Calculated properties

* A7 P, (0001) face, top layer P, then P: r2SCAN+rVV10 work function 4.56 eV [lab value: P (orthorhombic black phosphorus, Cmce): work function 4.11 eV (UPS)]
* Y3GaN in Pm-3m, No. 221, (100) face, top layer YGa, then Y2N: r²SCAN work function 2.84 eV
* Heusler LuPd2In, (100) face, top layer a half layer of Pd, then LuIn: r²SCAN work function 4.22 eV
* DyCuPb in P63mc, (10-10) surface, ending in CuPb over 2 Dy: r²SCAN work function 4.42 eV
* Ca2As in I4/mmm, No. 139, (101) face, top layer Ca, then As: r2SCAN+rVV10 work function 2.26 eV
* BaIrAl9 in P6_3/mmc, No. 194, (11-20) face, top layer Al, then 2 Al: r²SCAN work function 3.68 eV
* NiRu3Al4 in Pmmm, No. 47, (010) face, top layer NiRuAl2, then Ru2Al2: r²SCAN work function 4.75 eV
* URh2Ge2 in I4/mmm, No. 139, (103) face, top layer Rh, then Ge: r²SCAN work function 4.11 eV
* DyOs2 in P6_3/mmc, No. 194, (10-10) face, top layer Dy2Os, then 2 Os: r²SCAN work function 3.15 eV
* Heusler ScCu2Ga in Fm-3m, No. 225, (111) face, top layer Cu, then Ga: r²SCAN work function 4.13 eV
* D024 TiPd3, (10-10) face, top layer TiPd, then 4 Pd: r²SCAN work function 4.57 eV
* V3MoS8 in Cm, (100) surface, ending in 2 S over VMo: r2SCAN+rVV10 work function 6.18 eV
* NdPt2B in P6222, (10-10) surface, ending in half a plane of Pt over NdB: r²SCAN work function 3.81 eV
* Bi4Sb3Te in Pm, No. 6, (001) face, top layer Bi, then SbTe: r2SCAN+rVV10 work function 4.14 eV
* Cu3AlSe4 in I-42m, (112) surface, ending in 4 Se over Cu3Al: r²SCAN work function 6.17 eV
* BaMgZn2Al in I-4m2, No. 119, (001) face, top layer Ba, then Zn: r²SCAN work function 2.27 eV
* ErPt2Si2 in I4/mmm, (001) surface, ending in half a plane of Er over Si: r²SCAN work function 3.15 eV
* Ga2V3O8 in Cmce, No. 64, (021) face, top layer V, then 2 Ga: r²SCAN work function 4.11 eV
* Pt4Zn3Al in I4/mmm, (101) surface, ending in half a plane of Zn over Pt, Zn, Pt and Zn: r²SCAN work function 4.62 eV
* cubic SrMn7O12, (100) face, top layer 4 O, then 4 Mn: r²SCAN work function 5.87 eV
* W2Ga5 in P4/mbm, No. 127, (100) face, top layer W, then Ga: r²SCAN work function 4.73 eV
* MoPt2Si3 in Pmc2_1, No. 26, (010) face, top layer Pt, then Si: r²SCAN work function 3.73 eV
* Y2PdCuAl4 in Amm2, No. 38, (102) face, top layer a half layer of Y, then Al and PdAl: r²SCAN work function 3.89 eV
* Ba6Sn2NF in Fm-3m, No. 225, (100) face, top layer Ba, then 2 Sn: r2SCAN+rVV10 work function 2.88 eV
* SrPdAgGe2 in I-4m2, No. 119, (001) face, top layer Ge, then PdAg: r²SCAN work function 4.53 eV
* type-I clathrate Na4Si23, (110) face, top layer NaSi, then Si: r²SCAN work function 3.80 eV
* FeCoGe4 in Cmmm, No. 65, (110) face, top layer Ge, then Fe: r²SCAN work function 4.46 eV
* ScRuGa in Imma, No. 74, (011) face, top layer a half layer of Sc, then Ru: r²SCAN work function 3.83 eV
* CaAuSi in Imm2, (001) surface, ending in Ca over 2 Au: r²SCAN work function 2.67 eV
* Zr7S12 in P-1, (011) surface, ending in 2 S over 2 Zr: r²SCAN work function 5.13 eV
* La16Al13 in P-62m, No. 189, (0001) face, top layer La3Al2, then 3 La: r²SCAN work function 3.05 eV
* Ca2FePtO6 in P2_1/c, No. 14, (010) face, top layer 2 O, then Ca: r²SCAN work function 5.67 eV